First-principles data

Pb2VO2F5 (P-1) was studied in DFT (r2SCAN), where its volume per atom equals 14.4 Å3/atom. Measurements on it find a volume of 14.36 Å³/atom (100 K, diffraction).
Within r²SCAN+rVV10, CsGeI2Br (Pc) is found to have a volume per atom of 39.6 Å3/atom.
Within r²SCAN+D4, tetragonal Pt2TeI2 (I-4m2, tetragonal) is found to have a volume per atom of 30.5 Å3/atom.
Within DFT (r2SCAN), monoclinic platinum(IV) oxide (C2/m, monoclinic) is found to have a volume per atom of 11.7 Å3/atom.
rhombohedral BaMg4Hg5 (R-3m, rhombohedral) was studied in r²SCAN+rVV10, where its volume per atom equals 24.1 Å3/atom.
Within r²SCAN+rVV10, hexagonal InGaS2 (P63mc, hexagonal) is found to have a volume per atom of 23.9 Å3/atom.
Within DFT (r2SCAN), tetragonal K2Ge (I4/mcm, tetragonal) (spin polarization neglected) is found to have a volume per atom of 38.2 Å3/atom.
cubic Li3MgSn4 (Im-3m, cubic) was studied in DFT (r2SCAN), where its volume per atom equals 21.3 Å3/atom.